Computed values

Calculations on Be5 Cd1 Te6 (P31m) with PET-OMAD-S (machine-learned potential) (remark: without LO-TO splitting) yield a highest Γ-point phonon frequency of 481 1/cm.

Calculations on O5 Sc2 Sr3 Te1 (P4/mmm) with DFT-HSE06 yield a calculated direct band gap of 3.374 eV.

Calculations on B3 In2 P5 (Imm2) with DFT (LDA) (remark: doubtful: it includes the strain energy of another functional's geometry) yield an E_form of -0.08 eV atom⁻¹.

Calculations on C2 Ge2 Si3 Sn1 (Pmm2) with SOGGA yield a volume of 16.1 Å^3/atom.

Calculations on Cu1 S1 Te1 Y1 (R-3m) with BEEF-vdW yield an E_form of -1.16 eV atom⁻¹.

Calculations on C6 Ta5 V1 (P-3m1) with DFT-r2SCAN yield a lattice parameter along the a axis of 3.130 Å, a cell parameter along the c axis of 15.24 Å, a mass per unit volume of 13.20 g/cm3 and a mean nearest-neighbor separation of 2.201 Å.

With r²SCAN+rVV10, we obtain for Al3 Cu1 Ni2 Y3 (P-62m) a calculated electronic band gap of 0.00 eV.

With DD-RSH-CAM, we obtain for S1 Se1 Si1 (Ima2) a calculated direct band gap of 4.213 eV.

In the lab, O2 Si1 (quartz, P3121) shows a band gap of 9.0 eV (approximate). With DFT-PBEsol, we obtain for O2 Si1 (P2_1/c) a calculated electronic band gap of 5.57 eV.

Calculations on Mg2SrBr6 (P-62m) with PET-MAD-S 1.6 (machine-learned potential) (remark: without LO-TO splitting) yield a highest Γ-point phonon frequency of 237 1/cm.

Calculations on Hf2AlN MAX phase with PET-OMat-S (machine-learned potential) (remark: without LO-TO splitting) yield a highest Γ-point phonon frequency of 526 1/cm.

With DFT-HSE06, we obtain for As1 F1 Ga1 La1 (P4/nmm) a volume of 20.7 Å^3/atom.

With DFT-r2SCAN, we obtain for Ni1 V5 (P2/m) ((001) in-plane biaxial strain of +1.5%) a lattice parameter along the a axis of 3.041 Å, a b-axis length of 4.243 Å, a cell parameter along the c axis of 6.170 Å, a mass per unit volume of 6.744 g/cm3, a mean nearest-neighbor separation of 2.494 Å and a minimum first-shell distance around Ni of 2.493 Å.

Calculations on C3 Pb1 Si3 Sn1 (Pm) with DFT-r2SCAN yield a minimum optical phonon frequency ω_min at the Γ point (imaginary modes negative) of 71.48 1/cm.

With optB88-vdW, we obtain for Al2 C2 Mo1 Ta3 (P3m1) (remark: doubtful: it includes the strain energy of another functional's geometry) an E_form of -0.50 eV atom⁻¹.

Calculations on MgAgScTe3 (Cm) with DFT-r2SCAN (remark: doubtful) yield an average electron effective mass of 1.54 m0.

With DFT-r2SCAN, we obtain for V2GaC MAX phase (uniaxial [11-20] strain of +3.6%, laterally clamped) (remark: without LO-TO splitting) a highest Γ-point phonon frequency of 693 1/cm.

Measurements on LaCuSi (P63/mmc) find a volume of 21.41 Å³/atom (diffraction). Calculations on LaCuSi (I-4m2) with MACE-MPA-0 (machine-learned potential) yield a volume of 21.4 Å^3/atom.

Calculations on Ba2 O5 Rb1 Ta1 (Immm) with DSH yield a calculated direct band gap of 6.231 eV.

Calculations on Ir1 La6 O12 (R-3) (+0.8% uniaxial deformation along [0001]) with r²SCANh yield a calculated electronic band gap of 2.03 eV.

With DFT-PBEsol, we obtain for C3 Ta2 V1 (P-3m1) a ρ_0λ within the basal plane of 8.787 10⁻¹⁶ Ω m², a (ρλ)_c of 9.030 10⁻¹⁶ Ω m², a ν_H of 0.229, a v_L (polycrystal) of 7.167 km s⁻¹, a transverse acoustic velocity v_T in polycrystalline form of 4.249 km s⁻¹ and an elastic-constant Debye temperature T_D of 644.9 K.

With DD-PBE0, we obtain for Hf4N4At3Br (Fmm2) a calculated electronic band gap of 2.21 eV.

Calculations on In1 K1 Se4 Ta1 Tl1 (I222) with DD-r²SCANH yield a calculated direct band gap of 2.931 eV.

Calculations on As1 Be2 Ge2 P3 (C2) with DFT-PBEsol (remark: doubtful) yield a low-frequency dielectric constant of 12.5.